Calculated properties

| compound | symmetry | theory | result | measured |
|---|---|---|---|---|
| iridium | - | r2SCAN | mean linear CTE at room temperature 6.4 10⁻⁶/K; mean coefficient of linear thermal expansion from 300 to 1000 K 6.7 10⁻⁶/K; fully quasi-harmonic thermal expansion coefficient at room temperature 6.7 10⁻⁶/K; thermal expansivity due to electrons 0.1 10⁻⁶/K; Grüneisen parameter γ at room temperature 2.51; thermal pressure slope αV·KT at room temperature 7.2 MPa/K | linear thermal expansion coefficient 6.5 10⁻⁶/K (fcc, 293 to 373 K), Grüneisen parameter 1.97 |
| tetragonal pentamolybdenum trisilicide | - | r2SCAN | mean linear CTE at room temperature 6.6 10⁻⁶/K; mean coefficient of linear thermal expansion from 300 to 1000 K 7.3 10⁻⁶/K; fully quasi-harmonic thermal expansion coefficient at room temperature 6.9 10⁻⁶/K; thermal expansivity due to electrons 0.1 10⁻⁶/K; Grüneisen parameter γ at room temperature 1.92; thermal pressure slope αV·KT at room temperature 5.0 MPa/K | linear thermal expansion coefficient 6.7 10⁻⁶/K |
| orthorhombic dinickel silicide | - | r2SCAN | mean linear CTE at room temperature 10.9 10⁻⁶/K; mean coefficient of linear thermal expansion from 300 to 1000 K 11.8 10⁻⁶/K; fully quasi-harmonic thermal expansion coefficient at room temperature 11.6 10⁻⁶/K; Grüneisen parameter γ at room temperature 1.93; thermal pressure slope αV·KT at room temperature 6.7 MPa/K; zero-point volume expansion 0.57 % of volume | linear thermal expansion coefficient 19 10⁻⁶/K |
| Zn4BeS5 | I-4m2 | r2SCAN | mean linear CTE at room temperature 7.2 10⁻⁶/K; mean coefficient of linear thermal expansion from 300 to 1000 K 8.3 10⁻⁶/K; fully quasi-harmonic thermal expansion coefficient at room temperature 7.4 10⁻⁶/K; Grüneisen parameter γ at room temperature 0.88; thermal pressure slope αV·KT at room temperature 1.7 MPa/K; zero-point volume expansion 0.63 % of volume | - |
| BiF5 | I4/m | r2SCAN+rVV10 | mean linear CTE at room temperature 45.0 10⁻⁶/K; Grüneisen parameter γ at room temperature 1.08; thermal pressure slope αV·KT at room temperature 2.7 MPa/K; zero-point volume expansion 1.22 % of volume; volume V at room temperature 14.67 Å³/atom; density at room temperature 5.73 g/cm³ | volume 15.26 Å³/atom (diffraction), density 5400 kg/m³, or 5.4 g/cm³ (298 K) |
| cubic Ag4SO4Te | P213, No. 198 | r2SCAN | mean linear CTE at room temperature 15.7 10⁻⁶/K; mean coefficient of linear thermal expansion from 300 to 1000 K 16.4 10⁻⁶/K; fully quasi-harmonic thermal expansion coefficient at room temperature 17.2 10⁻⁶/K; Grüneisen parameter γ at room temperature 1.02; thermal pressure slope αV·KT at room temperature 2.0 MPa/K; zero-point volume expansion 0.56 % of volume | - |
| trigonal Ti3O | P-31c, No. 163 | r2SCAN | mean linear CTE at room temperature 7.3 10⁻⁶/K; mean coefficient of linear thermal expansion from 300 to 1000 K 8.5 10⁻⁶/K; fully quasi-harmonic thermal expansion coefficient at room temperature 7.5 10⁻⁶/K; thermal expansivity due to electrons 0.1 10⁻⁶/K; Grüneisen parameter γ at room temperature 1.36; thermal pressure slope αV·KT at room temperature 3.6 MPa/K | Ti3O (phase not stated): linear thermal expansion coefficient 3.3 10⁻⁶/K (293 to 373 K) |
| Gd3ScO6 | R-3 | r2SCAN | mean linear CTE at room temperature 6.8 10⁻⁶/K; mean coefficient of linear thermal expansion from 300 to 1000 K 7.9 10⁻⁶/K; fully quasi-harmonic thermal expansion coefficient at room temperature 7.0 10⁻⁶/K; Grüneisen parameter γ at room temperature 1.29; thermal pressure slope αV·KT at room temperature 3.0 MPa/K; zero-point volume expansion 0.60 % of volume | - |
| VSe | P63/mmc | r2SCAN | mean linear CTE at room temperature 11.1 10⁻⁶/K; mean coefficient of linear thermal expansion from 300 to 1000 K 11.7 10⁻⁶/K; fully quasi-harmonic thermal expansion coefficient at room temperature 11.6 10⁻⁶/K; Grüneisen parameter γ at room temperature 1.30; thermal pressure slope αV·KT at room temperature 2.7 MPa/K; zero-point volume expansion 0.50 % of volume | - |
| orthorhombic germanium monosulfide | Pnma, No. 62 | r2SCAN+rVV10 | mean linear CTE at room temperature 11.0 10⁻⁶/K; mean coefficient of linear thermal expansion from 300 to 1000 K 11.2 10⁻⁶/K; fully quasi-harmonic thermal expansion coefficient at room temperature 11.9 10⁻⁶/K; Grüneisen parameter γ at room temperature 0.47; thermal pressure slope αV·KT at room temperature 0.86 MPa/K; zero-point volume expansion 0.24 % of volume | - |
| zircon-type ZrSiO4 | - | r2SCAN | mean linear CTE at room temperature 2.9 10⁻⁶/K; mean coefficient of linear thermal expansion from 300 to 1000 K 4.0 10⁻⁶/K; fully quasi-harmonic thermal expansion coefficient at room temperature 2.9 10⁻⁶/K; Grüneisen parameter γ at room temperature 0.75; thermal pressure slope αV·KT at room temperature 1.9 MPa/K; zero-point volume expansion 0.57 % of volume | linear thermal expansion coefficient 4.2 10⁻⁶/K (zircon, 273 to 1273 K, mean over range), Grüneisen parameter 0.89 (zircon, from thermal expansion, bulk modulus and specific heat, from elastic constants) |
| cubic Zn2Mo3N | P4132, No. 213 | r2SCAN | mean linear CTE at room temperature 8.8 10⁻⁶/K; mean coefficient of linear thermal expansion from 300 to 1000 K 9.6 10⁻⁶/K; fully quasi-harmonic thermal expansion coefficient at room temperature 9.2 10⁻⁶/K; thermal expansivity due to electrons 0.1 10⁻⁶/K; Grüneisen parameter γ at room temperature 2.17; thermal pressure slope αV·KT at room temperature 6.2 MPa/K | - |
| hexagonal SnRhSm | P-62m, No. 189 | r2SCAN | mean linear CTE at room temperature 11.3 10⁻⁶/K; fully quasi-harmonic thermal expansion coefficient at room temperature 12.6 10⁻⁶/K; thermal expansivity due to electrons 0.1 10⁻⁶/K; Grüneisen parameter γ at room temperature 1.97; thermal pressure slope αV·KT at room temperature 3.7 MPa/K; zero-point volume expansion 0.29 % of volume | - |
| beta-tin | - | r2SCAN | mean linear CTE at room temperature 21.0 10⁻⁶/K; fully quasi-harmonic thermal expansion coefficient at room temperature 27.0 10⁻⁶/K; thermal expansivity due to electrons 0.1 10⁻⁶/K; Grüneisen parameter γ at room temperature 2.27; thermal pressure slope αV·KT at room temperature 3.4 MPa/K; zero-point volume expansion 0.40 % of volume | linear thermal expansion coefficient 22 10⁻⁶/K (body-centered tetragonal, 293 K), Grüneisen parameter 2.11 (293 K) |
| epsilon-FeSi | P213 | r2SCAN | mean linear CTE at room temperature 8.4 10⁻⁶/K; mean coefficient of linear thermal expansion from 300 to 1000 K 9.3 10⁻⁶/K; fully quasi-harmonic thermal expansion coefficient at room temperature 8.7 10⁻⁶/K; thermal expansivity due to electrons -0.2 10⁻⁶/K; Grüneisen parameter γ at room temperature 1.45; thermal pressure slope αV·KT at room temperature 4.7 MPa/K | linear thermal expansion coefficient 12.7 10⁻⁶/K (293 to 1343 K) |
| cubic GaIn3P4 | P-43m, No. 215 | r2SCAN | mean linear CTE at room temperature 5.2 10⁻⁶/K; mean coefficient of linear thermal expansion from 300 to 1000 K 5.9 10⁻⁶/K; fully quasi-harmonic thermal expansion coefficient at room temperature 5.3 10⁻⁶/K; Grüneisen parameter γ at room temperature 0.72; thermal pressure slope αV·KT at room temperature 1.1 MPa/K; zero-point volume expansion 0.41 % of volume | - |
| 3R-indium monoselenide | - | r2SCAN+rVV10 | mean linear CTE at room temperature 10.1 10⁻⁶/K; mean coefficient of linear thermal expansion from 300 to 1000 K 10.4 10⁻⁶/K; fully quasi-harmonic thermal expansion coefficient at room temperature 11.0 10⁻⁶/K; Grüneisen parameter γ at room temperature 0.55; thermal pressure slope αV·KT at room temperature 0.75 MPa/K; zero-point volume expansion 0.30 % of volume | InSe (phase not stated): linear thermal expansion coefficient 16 10⁻⁶/K (in the basal plane, 300 K) |
| Nb3B2 | P4/mbm | r2SCAN | mean linear CTE at room temperature 5.3 10⁻⁶/K; mean coefficient of linear thermal expansion from 300 to 1000 K 6.3 10⁻⁶/K; fully quasi-harmonic thermal expansion coefficient at room temperature 5.4 10⁻⁶/K; thermal expansivity due to electrons 0.1 10⁻⁶/K; Grüneisen parameter γ at room temperature 1.47; thermal pressure slope αV·KT at room temperature 3.8 MPa/K | linear thermal expansion coefficient 13.8 10⁻⁶/K (300 to 1300 K) |
| ilmenite-type zinc metagermanate | - | r2SCAN | mean linear CTE at room temperature 8.5 10⁻⁶/K; mean coefficient of linear thermal expansion from 300 to 1000 K 10.0 10⁻⁶/K; fully quasi-harmonic thermal expansion coefficient at room temperature 8.9 10⁻⁶/K; Grüneisen parameter γ at room temperature 1.52; thermal pressure slope αV·KT at room temperature 4.7 MPa/K; zero-point volume expansion 0.76 % of volume | - |
| hcp scandium | - | r2SCAN | mean linear CTE at room temperature 9.9 10⁻⁶/K; mean coefficient of linear thermal expansion from 300 to 1000 K 10.6 10⁻⁶/K; fully quasi-harmonic thermal expansion coefficient at room temperature 10.2 10⁻⁶/K; thermal expansivity due to electrons 0.2 10⁻⁶/K; Grüneisen parameter γ at room temperature 1.03; thermal pressure slope αV·KT at room temperature 1.7 MPa/K | linear thermal expansion coefficient 10.2 10⁻⁶/K (α, close-packed hexagonal, polycrystal, 297 K), Grüneisen parameter 1.16 (hcp (α), 298 K) |
| Zr3AlN | Cmcm | r2SCAN | mean linear CTE at room temperature 6.7 10⁻⁶/K; mean coefficient of linear thermal expansion from 300 to 1000 K 7.4 10⁻⁶/K; fully quasi-harmonic thermal expansion coefficient at room temperature 6.9 10⁻⁶/K; Grüneisen parameter γ at room temperature 1.37; thermal pressure slope αV·KT at room temperature 2.9 MPa/K; zero-point volume expansion 0.43 % of volume | - |
| tetragonal Mn2YGe2 | I4/mmm, No. 139 | r2SCAN | mean linear CTE at room temperature 13.4 10⁻⁶/K; mean coefficient of linear thermal expansion from 300 to 1000 K 13.8 10⁻⁶/K; fully quasi-harmonic thermal expansion coefficient at room temperature 14.3 10⁻⁶/K; thermal expansivity due to electrons -0.1 10⁻⁶/K; Grüneisen parameter γ at room temperature 1.53; thermal pressure slope αV·KT at room temperature 3.3 MPa/K | - |
| Zn2TiO4 | P4322 | r2SCAN | mean linear CTE at room temperature 8.6 10⁻⁶/K; mean coefficient of linear thermal expansion from 300 to 1000 K 10.1 10⁻⁶/K; fully quasi-harmonic thermal expansion coefficient at room temperature 8.9 10⁻⁶/K; Grüneisen parameter γ at room temperature 1.49; thermal pressure slope αV·KT at room temperature 4.5 MPa/K; zero-point volume expansion 0.77 % of volume | Zn2TiO4 (alloy, Fd-3m): linear thermal expansion coefficient 11.7 10⁻⁶/K (293 to 1298 K, high-temperature powder XRD) |
| TiW7 | Im-3m | r2SCAN | mean linear CTE at room temperature 4.7 10⁻⁶/K; mean coefficient of linear thermal expansion from 300 to 1000 K 5.0 10⁻⁶/K; fully quasi-harmonic thermal expansion coefficient at room temperature 4.8 10⁻⁶/K; thermal expansivity due to electrons 0.1 10⁻⁶/K; Grüneisen parameter γ at room temperature 1.64; thermal pressure slope αV·KT at room temperature 4.1 MPa/K | - |
| tetragonal TiZrAs | I4/mmm, No. 139 | r2SCAN | mean linear CTE at room temperature 7.9 10⁻⁶/K; mean coefficient of linear thermal expansion from 300 to 1000 K 8.5 10⁻⁶/K; fully quasi-harmonic thermal expansion coefficient at room temperature 8.2 10⁻⁶/K; thermal expansivity due to electrons 0.1 10⁻⁶/K; Grüneisen parameter γ at room temperature 1.55; thermal pressure slope αV·KT at room temperature 3.4 MPa/K | - |
| Ba4Y2Cu6O13 | Pmmm | r2SCAN | mean linear CTE at room temperature 14.3 10⁻⁶/K; fully quasi-harmonic thermal expansion coefficient at room temperature 16.1 10⁻⁶/K; Grüneisen parameter γ at room temperature 1.66; thermal pressure slope αV·KT at room temperature 4.2 MPa/K; zero-point volume expansion 0.71 % of volume; volume V at room temperature 14.14 Å³/atom | volume 13.92 Å³/atom (diffraction) |
| half-Heusler MgCuBi | F-43m | r2SCAN | mean linear CTE at room temperature 17.6 10⁻⁶/K; mean coefficient of linear thermal expansion from 300 to 1000 K 18.3 10⁻⁶/K; fully quasi-harmonic thermal expansion coefficient at room temperature 19.5 10⁻⁶/K; thermal expansivity due to electrons 0.1 10⁻⁶/K; Grüneisen parameter γ at room temperature 1.79; thermal pressure slope αV·KT at room temperature 3.3 MPa/K | - |
| monoclinic Mg2MnP2O8 | P21/c, No. 14 | r2SCAN+U | mean linear CTE at room temperature 6.9 10⁻⁶/K; mean coefficient of linear thermal expansion from 300 to 1000 K 8.5 10⁻⁶/K; fully quasi-harmonic thermal expansion coefficient at room temperature 7.1 10⁻⁶/K; Grüneisen parameter γ at room temperature 0.66; thermal pressure slope αV·KT at room temperature 1.4 MPa/K; zero-point volume expansion 0.85 % of volume | - |
| wurtzite cadmium selenide | P63mc, No. 186 | r2SCAN+rVV10 | mean linear CTE at room temperature 3.2 10⁻⁶/K; mean coefficient of linear thermal expansion from 300 to 1000 K 3.5 10⁻⁶/K; fully quasi-harmonic thermal expansion coefficient at room temperature 3.3 10⁻⁶/K; Grüneisen parameter γ at room temperature 0.36; thermal pressure slope αV·KT at room temperature 0.51 MPa/K; zero-point volume expansion 0.30 % of volume | linear thermal expansion coefficient 3.8 10⁻⁶/K (300 K) |
| tetragonal ZnMg3O4 | P4/mmm, No. 123 | r2SCAN | mean linear CTE at room temperature 11.2 10⁻⁶/K; mean coefficient of linear thermal expansion from 300 to 1000 K 13.3 10⁻⁶/K; fully quasi-harmonic thermal expansion coefficient at room temperature 11.8 10⁻⁶/K; Grüneisen parameter γ at room temperature 1.67; thermal pressure slope αV·KT at room temperature 5.6 MPa/K; zero-point volume expansion 1.07 % of volume | - |
| orthorhombic AlZnON | Pmc21, No. 26 | r2SCAN | mean linear CTE at room temperature 5.0 10⁻⁶/K; mean coefficient of linear thermal expansion from 300 to 1000 K 6.7 10⁻⁶/K; fully quasi-harmonic thermal expansion coefficient at room temperature 5.1 10⁻⁶/K; Grüneisen parameter γ at room temperature 0.96; thermal pressure slope αV·KT at room temperature 2.5 MPa/K; zero-point volume expansion 0.77 % of volume | - |
| double perovskite WCoCa2O6 | - | r2SCAN+U | mean linear CTE at room temperature 9.6 10⁻⁶/K; mean coefficient of linear thermal expansion from 300 to 1000 K 10.9 10⁻⁶/K; fully quasi-harmonic thermal expansion coefficient at room temperature 10.0 10⁻⁶/K; Grüneisen parameter γ at room temperature 1.56; thermal pressure slope αV·KT at room temperature 4.3 MPa/K; zero-point volume expansion 0.76 % of volume | - |